Within Boltzmann equation in r²SCAN+rVV10, PbS in Pnma is found to have an off-diagonal fraction κOD/κL at 300 K (BTE, r2SCAN) of 10.00 %, an anisotropy factor κ_lat(max)/κ_lat(min) at T = 300 K from the BTE with the r2SCAN meta-GGA of 2.80, a lattice contribution to the thermal conductivity along the least conducting axis at 300 K, calculated by solving the BTE with the r²SCAN functional of 0.83 W/m-K, a mean fractional phonon linewidth at T = 300 K from r²SCAN Boltzmann transport calculations of 5.20 % and a direction-averaged lattice contribution to the thermal conductivity at 300 K from Boltzmann transport theory at the r2SCAN level of 1.78 W/m-K. In experiments on PbS (Fm-3m), the thermal conductivity is 3 W/(m K) (300 K, less the electrons' part, quoted experimental lattice conductivity).
PtIrTe3 in R-3m was studied in Eliashberg theory (on r²SCAN's linear response, with PBEsol's spin-orbit correction), where its electronic heat capacity coefficient calculated with r2SCAN, after any correction for spin-orbit interaction equals 9.81 mJ/(mol K²), its superconducting transition temperature from anisotropic Eliashberg theory in r2SCAN, including any correction for spin-orbit coupling equals 1.7 K, its dimensionless e-ph coupling constant equals 0.59, its superconducting critical temperature Tc from the isotropic Eliashberg equations equals 1.4 K, its clean-limit λL (r2SCAN, SOC-corrected where applicable) equals 64 nm and its r2SCAN superconducting coherence length in the clean limit, including any spin-orbit correction equals 308 nm.
NaSrLaF6 in P3 was studied in a fit to the RPA's screening (on r²SCAN's bands), where its inverse screening radius equals 1.46 Å⁻¹.
Ag2InGaSe4 in I-4 was studied in derived from AMSET without the carriers' screening of phonons (r²SCAN's bands fitted to HSE06's, with spin-orbit coupling), and from the phonons' Boltzmann equation (r²SCAN), where its peak p-type ZT at 900 K with the lattice thermal conductivity scaled from 300 K equals 1.809.
Within Boltzmann transport at a constant relaxation time (r²SCAN's bands fitted to HSE06's, with spin-orbit coupling), Mg5Te4S in I-4 (temperature: 900, bands: hse06, doping: 20) is found to have a CRTA Seebeck coefficient α at a p-type carrier density of 10²⁰ cm⁻³ and 900 K of 345 μV/K, an inertial (conductivity) effective mass at 900 K with 10²⁰ holes/cm³ of 2.22 m0, a complexity factor (p-type, 10²⁰ carriers/cm³, 900 K) of 1.0, a maximum p-type power factor at 900 K (τ = 10 fs) of 27.4 μW/(cm K²), a maximum p-type power factor along the best axis at 900 K (τ = 10 fs) of 28.1 μW/(cm K²) and a peak σS² along the most favourable axis relative to σS² along the least favourable axis at equal p-type doping (900 K) of 1.1.
CuAl5Se8 in F-43m was studied in Boltzmann equation in r²SCAN, where its off-diagonal fraction κOD/κL at 300 K (BTE, r2SCAN) equals 5.98 %, its anisotropy factor κ_lat(max)/κ_lat(min) at T = 300 K from the BTE with the r2SCAN meta-GGA equals 1.00, its lattice contribution to the thermal conductivity along the least conducting axis at 300 K, calculated by solving the BTE with the r²SCAN functional equals 5.62 W/m-K, its mean fractional phonon linewidth at T = 300 K from r²SCAN Boltzmann transport calculations equals 2.10 %, its direction-averaged lattice contribution to the thermal conductivity at 300 K from Boltzmann transport theory at the r2SCAN level equals 5.62 W/m-K and its isotropically averaged lattice contribution to the thermal conductivity for a crystallite size of 20 nm at 300 K (DFT, r2SCAN) equals 1.83 W/m-K.
Within r²SCAN+rVV10, the (132) surface of HgCd2Te3 in Imm2 is found to have a surface formation energy of 0.3 J/m2.
Within a calculation of effective masses (r²SCAN on HSE06's structure, without spin-orbit coupling), HfSnO4 in P2/c is found to have a vertical energy spacing from the valence band edge to the next band below of 0.24 eV.
Within r²SCAN+rVV10, Ge2SiAs3 in P-3m1 is found to have a formation enthalpy of 0.1 eV/atom.
GaCrO3 in C2/m was studied in r²SCAN, where its cell volume per atom equals 11 A^3/atom.
orthorhombic CuS in Cmcm was studied in rev-vdW-DF2, where its crystal density equals 4.70 g/cc, its energy relative to competing phases equals -28 meV/atom and its electronic DOS g(EF) equals 0.30 per eV per atom. In experiments on CuS (hexagonal, P63/mmc), the density is 4.6 g/cm³ (298 K).
A (2-1-16)-oriented surface of Y8ZrN6 in R-3 was studied in r²SCAN, where its E_vac − EF equals 2.5 eV.
K2CuNbS4 in Fddd was studied in phonons at Γ and the response to a field (r²SCAN+rVV10), where its low-frequency dielectric constant used as input to AMSET equals 7.5 and its effective phonon energy for polar optical scattering equals 20 meV.
Within r²SCAN, ScCu4In in F-43m is found to have a formation enthalpy of -0.3 eV/atom.
Within r²SCAN, HfIrSn in P-62m is found to have a magnetization M of 0.0 Bohr magnetons per atom.
Within r²SCAN, a (310)-oriented surface of Hf4NiAs in I422 (spin polarization neglected) is found to have a surface formation energy of 2.1 J/m2.
Within r²SCAN, Reuss's bound at 300 K, Ag2BeGeO4 in I-4 is found to have a r2SCAN-calculated K_Reuss at 300 K of 122.1 GPa.
Within phonons at Γ and the response to a field (r²SCAN), Na2ZnSiO4 in Pc is found to have a low-frequency dielectric constant used as input to AMSET of 5.8 and an effective phonon energy for polar optical scattering of 61 meV.
Ag2BeGeTe4 in I-4 was studied in r²SCAN, where its r2SCAN electron-phonon coupling constant λ at a doping of 0.1 holes per atom equals 0.51, its Allen–Dynes log-average phonon frequency (0.1 holes/atom, r2SCAN) equals 7.0 meV, its superconducting critical temperature Tc at a hole doping of 0.1 per atom (anisotropic theory, r2SCAN) equals 1.0 K and its r2SCAN-calculated critical temperature for superconductivity at a hole doping level of 0.1 per atom equals 0.9 K.
Within r²SCAN+rVV10, the (100) surface of Mg2CdS3 in Cmc21 is found to have a surface formation energy of 0.7 J/m2.
A (12-32)-oriented surface of MnFe4Ga in P3m1 was studied in r²SCAN, where its surface formation energy equals 2.1 J/m2.
Within Boltzmann equation in r²SCAN+U, Gd2W4O15 in P21/c is found to have a wave-like tunneling fraction of the lattice thermal conductivity at 300 K from the Boltzmann transport equation with r2SCAN+U of 37.58 % and a mean phonon Γ/ω at 300 K (r2SCAN+U BTE) of 4.57 %.
Within r²SCAN+rVV10, Bi3MgO6 in R-3 is found to have a formation enthalpy of -1.5 eV/atom.
Within r²SCAN, Ag3HfTe4 in P-43m is found to have a crystal density of 6.29 g/cc, an energy relative to competing phases of 58 meV/atom, a cohesive energy of 3.38 eV/atom and an electronic DOS g(EF) of 1.08 per eV per atom.
Within PBEsol, with HSE06's band energies, ZnBe2Te3 in Cc is found to have an acoustic scattering fraction of the p-type resistivity ρac/ρ (nearest 5%) of 15 %, a hole transport relaxation time τh of 63 fs, a μh (best axis, full matrix elements) of 290 cm²/Vs, a magnitude of the Seebeck coefficient at a hole concentration of 10¹⁸ cm⁻³ in that model of 400 μV/K, a hole DOS effective mass from the HSE06 band structure of 0.58 m0 and a hole weighted mobility μw of 120 cm²/Vs.
A (130)-oriented surface of Hf2ZrSnN in Cmcm was studied in r²SCAN, where its E_vac − EF equals 3.9 eV.
Within r²SCAN, Ru3Rh in P63/mmc is found to have an RMS Fermi velocity vF,rms of 5.90 10⁵ m/s, an ωp,a of 7.22 eV, an ωp,b of 7.22 eV and a plasma frequency along the c axis of 8.04 eV.
Gd2ZrO5 in C2/c was studied in HSE06, on the structure from r²SCAN+U, of the electrons alone, at long wavelengths, where its birefringence equals 0.064 and its refractive index (RI) equals 2.017.
Within r²SCAN, ZrTiN2 in R-3m is found to have a relative width of the superconducting gap distribution on the Fermi surface in r2SCAN, with any spin-orbit coupling correction of 39 %, a clean-limit λL (r2SCAN, SOC-corrected where applicable) of 36 nm, a r2SCAN superconducting coherence length in the clean limit, including any spin-orbit correction of 43 nm, a λ⟨ω²⟩ (r2SCAN, with any SOC correction) of 1182 meV² and an Allen-Dynes logarithmic average frequency ωln (r2SCAN, any SOC correction included) of 29.7 meV.
A (01-15)-oriented surface of Mo4Ru in R-3m was studied in r²SCAN, where its surface formation energy equals 2.8 J/m2.
YPt2In in P63/mmc was studied in r²SCAN, where its shear modulus equals 41 GPa and its elastic modulus (E) equals 111 GPa.
Ho4BBr5 in C2/m was studied in phonons alone in r²SCAN, at 300 K, where its electron MFP at 300 K from r²SCAN equals 4.8 nm.